Calculated properties

[MACE-MPA-0 (machine-learned potential)] Ga3LuO6 (R3): frequency of the lowest Γ-point optical mode (negative values denote imaginary frequencies) = 127.8 1/cm
[PBE] CoCu (P-6m2, #187): E_form = 0.15 eV per atom
[PET-OMat-S (machine-learned potential)] RbNaCuBr4 (I-4m2): mean atomic volume = 38.2 Å^3/atom
[PBE+D3(BJ)] Ti₄ZrS₂Se₈ (P-3m1, #164), at 6 GPa: cell length a = 3.406 angstrom, c = 27.84 angstrom, mass per unit volume = 5.812 g/cc, ⟨d_NN⟩ = 2.501 angstrom, average distance from the Ti site to its 6 nearest neighbors = 2.483 angstrom
[PBEsol] GeSi3 (R3m), +1.5% biaxial strain in the (0001) plane: mean atomic volume = 21.1 Å^3/atom
[PBEsol0] GeC (germanium carbide) (P3m1, #156): theoretical E_gap = 3.57 eV
[RPBE] MoWS₄, two-dimensional crystal (remark: doubtful): harmonic average of the effective mass of holes over crystal directions = 2.600 m₀
[PET-OMAD-S (machine-learned potential)] Hg₃S₂Se (P-3m1, #164): mean atomic volume = 21.1 Å^3/atom
[MACE-MPA-0 (machine-learned potential)] SiO2 (P6222): Hill-averaged shear modulus G_H = 35.80 GPa, Hill Young's modulus E_H = 98.95 GPa, total-energy difference E − E_P3221 = 3.31 meV per atom, VRH Poisson's ratio = 0.382, longitudinal sound velocity v_l (polycrystalline) = 8.874 km/s, transverse wave speed c_T in a polycrystalline solid = 3.880 km/s [expt.: shear modulus 41.5 GPa (high quartz, high-temperature phase), Young's modulus 99.1 GPa (high quartz, high-temperature phase), Poisson's ratio 0.194 (beta quartz), longitudinal speed of sound 6.964 km/s (β-quartz, single crystal, 1000 K, Hill average from single-crystal constants, resonance), transverse speed of sound 4.015 km/s (β-quartz, single crystal, 1000 K, Hill average from single-crystal constants, resonance)]
[PBE] Cd₂SSe (P-4m2, #115) (remark: doubtful): mean clamped-ion dielectric constant = 7.319, direction-averaged n(0) = 2.705 [expt.: Cd2SSe (alloy, P63mc): refractive index 2.35 (film, transmission)]
[PBE] wurtzite boron nitride, -1.2% uniaxial strain along [1-100]: average transverse strain = 0.115 %
[PBEsol] Cd₂Sn₄S₃Se₃ (P2/m, #10): mean atomic volume = 23.8 Å^3/atom
[PBE] Nd2NiGa12 (P4/nbm): mean atomic volume = 19.1 Å^3/atom
[rVV10] CaSe2 (I4/mmm), +3% uniaxial strain along [001]: mean atomic volume = 27.6 Å^3/atom
[r2SCAN] Pb₃O₂S (P-3m1, #164): N(E) within ~0.2 eV of E_F = 0.015 states/eV per atom
[PBE] alumotantite (aluminum tantalate), -1% biaxial strain in the (100) plane: cell length a = 4.552 angstrom, b lattice parameter = 11.28 angstrom, c = 4.757 angstrom, mass per unit volume = 7.394 g/cc, ⟨d_NN⟩ = 1.896 angstrom, shortest Al–neighbor distance in the first coordination shell = 1.883 angstrom [expt.: AlTaO4 (Pbcn): a = 4.473, b = 11.308, c = 4.775 Å (diffraction, on the paper's own axes); unstrained AlTaO4 (alumotantite, Pbcn): density 7.47 g/cm³]